Computed values

Formula & Space group & Case & Functional & Remark & Result & experimental value \\
\hline
C$_{4}$H$_{10}$N$_{2}$O$_{2}$ & #62 & +1.6% biaxial strain in the (100) plane, other dimensions held & PBEsol+D3 & - & calculated smallest direct gap 4.322 eV & - \\
cubic SrTiO$_{3}$ & #221 & +2.4% biaxial strain in the (111) plane & evGW@r2SCAN & - & calculated smallest direct gap 4.309 eV & unstrained SrTiO3 (cubic perovskite, Pm-3m): smallest direct gap 3.75 eV (Γ-Γ) \\
Sb₄SeSTe₄ & Pm, No. 6 & - & r2SCAN+rVV10 & - & calculated smallest direct gap 0.333 eV & - \\
CsNaCd2P2 & P4mm & on the lattice of CsNaMg2P2 & B3PW91 & - & calculated smallest direct gap 1.437 eV & - \\
HfZrO$_{4}$ & #88 & -0.5% biaxial strain in the (001) plane & HSE06@PBE & - & calculated smallest direct gap 6.304 eV & - \\
LaFI$_{2}$ & #160 & - & DD-RSH-CAM & - & calculated smallest direct gap 4.587 eV & - \\
Zn2HfSiO6 & R3 & - & HSE06 & - & calculated smallest direct gap 5.271 eV & - \\
L-LiTa$_{3}$O$_{8}$ & - & - & TASK & - & calculated smallest direct gap 4.826 eV & - \\
CdGaSbSe & R3m & - & PBEsol & doubtful: the gap is so narrow that the bands may be crossed or inverted & calculated smallest direct gap 0.102 eV & - \\
C$_{7}$H$_{8}$O$_{2}$Te & #2 & at 4 GPa & HISS+SOC & - & calculated smallest direct gap 2.573 eV; hole mass (harmonic mean over directions) 1.302 m_e & - \\
36H-SiC & #156 & -0.75% biaxial strain in the (0001) plane & HSE06 & - & calculated smallest direct gap 3.936 eV; energy relative to the unstrained cell 2.316 meV/atom; mean in-plane stress, positive in tension -4.881 GPa & unstrained SiC (3C, F-43m): smallest direct gap 6.0 eV (298 K) \\
Pb4SSe2Te & I-42m & - & PBEsol & - & calculated smallest direct gap 0.447 eV & - \\
CS$_{2}$ & #136 & at 3 GPa & rVV10 & - & calculated smallest direct gap 2.262 eV & - \\
BaZrO$_{3}$ & #140 & +2.25% shear strain between [100] and [001] & DD-r2SCANH & - & calculated smallest direct gap 5.518 eV; median energy of the optical transitions 10.74 eV & unstrained BaZrO3 (cubic perovskite, Pm-3m): smallest direct gap 4.89 eV (UV-visible transmittance) \\
Cs2PdHgBr6 & I4/mmm & -2% uniaxial strain along [100] & r2SCAN & - & calculated smallest direct gap 1.179 eV & - \\
Sn$_{6}$Pb$_{2}$TeSe$_{7}$ & #139 & - & TASK & doubtful: the gap is so narrow that the bands may be crossed or inverted & calculated smallest direct gap 0.141 eV & - \\
GaBN$_{2}$ & #115 & +2% uniaxial strain along [110] & HSE06 & - & calculated smallest direct gap 4.750 eV; energy relative to the unstrained cell 3.543 meV/atom; uniaxial stress, positive in tension 6.858 GPa & - \\
HfRuBr$_{6}$ & #162 & on the lattice of HfRuI6 & B1WC & - & calculated smallest direct gap 2.940 eV & - \\
AgBiS$_{2}$ & #166 & - & HSE06@PBE & - & calculated smallest direct gap 1.772 eV & - \\
HgZn$_{3}$S$_{4}$ & #156 & +1% biaxial strain in the (0001) plane & r2SCAN & - & calculated smallest direct gap 1.294 eV & - \\
MgCd$_{5}$Te$_{6}$ & #21 & - & RS-DDH & - & calculated smallest direct gap 1.681 eV & - \\
TiPtS$_{2}$Se$_{2}$ & #164 & - & B3PW91 & - & calculated smallest direct gap 0.854 eV & - \\
LiNbO3-type ZnTiO3 & R3c & - & DD-r2SCANH & - & calculated smallest direct gap 4.901 eV & ZnTiO3 (R-3): band gap 3.1 eV \\
BaNaBiS$_{3}$ & #11 & on the lattice of BaAgBiS3 & r2SCAN0 & - & calculated smallest direct gap 3.075 eV & - \\
C6H4BCl3N2Se & C2/m & - & rVV10 & - & calculated smallest direct gap 1.515 eV & - \\
CsNbN$_{2}$ & #227 & - & TASK & - & calculated smallest direct gap 2.355 eV & - \\
Cs$_{2}$K$_{4}$I$_{5}$Br & #38 & +3.6% shear strain between [001] and [010] & MS0 & - & calculated smallest direct gap 4.574 eV & - \\
Mg$_{2}$Ga$_{2}$S$_{5}$ & #164 & - & LDA & - & calculated smallest direct gap 1.149 eV & - \\
scheelite-type BaWO$_{4}$ & - & +2.25% shear strain between [001] and [110] & HSE06 & - & calculated smallest direct gap 6.378 eV; energy relative to the unstrained cell 0.762 meV/atom; shear stress 0.619 GPa & - \\
Ga$_{3}$AlSe$_{2}$S$_{2}$ & #156 & +2.4% uniaxial strain along [1-100] & HSEsol & - & calculated smallest direct gap 2.217 eV & - \\
BaBiCuTe$_{3}$ & #63 & - & HLE16 & - & calculated smallest direct gap 1.263 eV & - \\
BaLaO$_{6}$I & #149 & - & PBEsol+D3(BJ) & - & calculated smallest direct gap 2.108 eV & - \\